Within PET-OMAD-S (machine-learned potential), the (110) surface of Mg4La2PtAg in Amm2 (5.8 Å film) is found to have a surface energy per unit area of 0.95 J/m².
The (010) surface of Li5NBr2 in Immm (9.0 Å film) was studied in HISS (remark: doubtful: it includes the strain energy of another functional's geometry), where its surface energy per unit area equals 0.41 J/m².
Experiment gives CdGeP2 (I-42d) a band gap of 1.72 eV (chalcopyrite, 300 K, direct, undoped). Within r2SCAN+rVV10, cadmium germanium phosphide chalcopyrite is found to have a theoretical largest spacing between adjacent energy levels near the Fermi level of 1.303 eV and a theoretical E_gap (HOMO-LUMO) of 1.303 eV.
Within SevenNet-0 (machine-learned potential), Mg3Ni2PdGa3 in P-6 (remark: doubtful: it relaxed to a cell whose proportions differ from the given one's by over 8%) is found to have a formation enthalpy of -0.44 eV atom⁻¹.
Within optPBE-vdW, Hf2TaTiO8 in C222 (remark: doubtful: it includes the strain energy of another functional's geometry) is found to have a formation enthalpy of -3.41 eV atom⁻¹.
Within PBEsol, a (110) film of Hf3SiN (about 10 Å thick (on the ordered crystal's own axes), with Ti for the outermost Hf) is found to have an average DOS within approximately ±0.2 eV of the Fermi level of 0.698 states/eV per atom, a spin polarisation of the electronic states near the Fermi level of -3.54 % and a largest on-site spin moment of 0.029 μ_B.
Within rev-vdW-DF2, a (100) thin film of CaNiCN (≈9-Å-thick layer, indices in the ordered crystal's lattice basis) is found to have an average DOS within approximately ±0.2 eV of the Fermi level of 0.461 states/eV per atom.
Ru7Rh2Ni in P3m1 was studied in PBEsol, where its formation enthalpy equals 0.02 eV atom⁻¹.
Fr3K2AgSb2 in R-3m was studied in PBEsol (remark: doubtful), where its relative permittivity εr (electronic contribution, averaged over directions) equals 8.104 and its orientationally averaged refractive index in the long-wavelength limit equals 2.847.
Within HSE06, the (10-10) surface of Sc3IrGa5 in P-62m (22.8 Å film) is found to have a WF of 3.69 eV.
BaVAsO6(11-20) surface in P312 (5.0 Å thick layer) was studied in HISS (remark: doubtful: it includes the strain energy of another functional's geometry), where its surface energy per unit area equals 0.10 J/m².
The neutral v_{Cu} defect in PdCu in R-3m (32-atom supercell) was studied in r2SCAN, where its average nearest-neighbor outward relaxation at the defect site equals -0.006 Å and its maximum atomic displacement in the host lattice equals 0.036 Å.
Within LDA, Mg2Ir2LiZn3 in C222 (remark: doubtful: it includes the strain energy of another functional's geometry) is found to have an energy relative to the composition-weighted average of MgIrZn2 and MgIrLi2 in their I4/mmm forms of -28.18 meV atom⁻¹.
A (110) film of ZrAuZn2 (about 9 Å thick) was studied in r2SCAN (remark: doubtful), where its average DOS within approximately ±0.2 eV of the Fermi level equals 0.450 states/eV per atom.
Cu6Zn(11-20) surface in R-3 (10.1 Å thick layer) was studied in LDA, where its average DOS within approximately ±0.2 eV of the Fermi level equals 0.306 states/eV per atom.
Within LDA, MgIn6Sn2(0001) surface in P-3m1 (9.9 Å thick layer) (remark: doubtful) is found to have a surface energy per unit area of 0.61 J/m².
In the lab, MnB (Pnma) shows a density of 6.2 g/cm³ (288 K). manganese monoboride in I4_1/amd was studied in PBEsol, where its lattice parameter a equals 2.918 Å, its unit cell dimension c equals 15.06 Å, its D_calc equals 6.808 g/cm^3, its mean nearest-neighbour distance equals 1.965 Å and its Mn–neighbour distance averaged over the 7 closest atoms equals 2.148 Å.
Au2AgIn in I-4m2 was studied in PBEsol (remark: without LO-TO splitting), where its maximum zone-center phonon frequency (no LO-TO splitting) equals 146 cm⁻¹.
Experimentally, Pd3Ag2S (P4132) has a = 7.247 Å (powder X-ray diffraction) and a density of 9.9 g/cm³ (coldwellite, calculated from X-ray cell). coldwellite (Pd3Ag2S) was studied in r2SCAN, where its lattice parameter a equals 7.288 Å, its D_calc equals 9.732 g/cm^3, its mean nearest-neighbour distance equals 2.453 Å and its shortest interatomic distance equals 2.303 Å.
Experimentally, ScGe2 (Cmcm) has a band gap of 0 eV (a metal, no gap). Within r2SCAN, scandium digermanide in P2_1/m is found to have a theoretical electronic band gap of 0.00 eV.
Within PBEsol, Cu4Al4Te3SeS4 in P1 is found to have an energy relative to the composition-weighted average of CuAlSeS and CuAlTeS in their P-4 forms of 3.878 meV atom⁻¹.
Within rMGGAC, Ga4N2PSb in Amm2 is found to have an average DOS within approximately ±0.4 eV of the Fermi level of 0.121 states/eV per atom.
Within AM05, MgSc6Sn in P-6m2 is found to have a theoretical electronic band gap of 0.00 eV.
Experimentally, undoped Na4MgGe2Se6 (C2) has a band gap of 2.53 eV (UV-vis-NIR diffuse reflectance). Li substituting for Na (site 4 of 4) in Na4MgGe2Se6 in C2 (1 in 8) was studied in GW (G₀W₀@HSE06), where its theoretical largest spacing between adjacent energy levels near the Fermi level equals 3.770 eV and its theoretical E_gap (HOMO-LUMO) equals 3.770 eV.
dihafnium sulfide(11-20) surface in P-3m1 (10.3 Å thick layer) was studied in HISS+SOC (remark: doubtful: it includes the strain energy of another functional's geometry), where its surface energy per unit area equals 1.99 J/m².
Measurements on In2MnNiO6 (P21/c) find an ordered moment of 3 μB (for Mn, 1.5 K, neutron powder diffraction). double perovskite In2MnNiO6 was studied in r2SCAN, where its largest on-site spin moment equals 2.773 μ_B.
Within vdW-DF3-opt2, the neutral C_{i} defect in Si11C in P-4m2 (48-atom supercell, Si-rich conditions) (remark: doubtful: it includes the strain energy of another functional's geometry) is found to have an energy of formation of 1.69 eV.
Within PBEsol, the neutral Pd_{i} defect in Rb2PdF2Cl2 in Cmmm (28-atom simulation cell, with respect to the elemental phases) is found to have an energy of formation of 1.60 eV.
Within r2SCAN, Pb5SSe2Te2 in C2/m is found to have a D_calc of 7.957 g/cm^3, a mean nearest-neighbour distance of 3.116 Å and a shortest interatomic distance of 3.031 Å.
Within HSE06, Sr substituting for Ba (3-fold site) in Ba4O3 in R-3m (1 in 16) is found to have an average DOS within approximately ±0.4 eV of the Fermi level of 0.321 states/eV per atom.
Within HSE06+D3, a two-dimensional crystal of vanadium(III) chloride in P-31m (1L nanosheet) is found to have a cleavage energy of 0.16 J/m².
HfZr2Cu(110) surface in P4/mmm (6.7 Å thick layer) was studied in HSE06, where its WF equals 3.80 eV.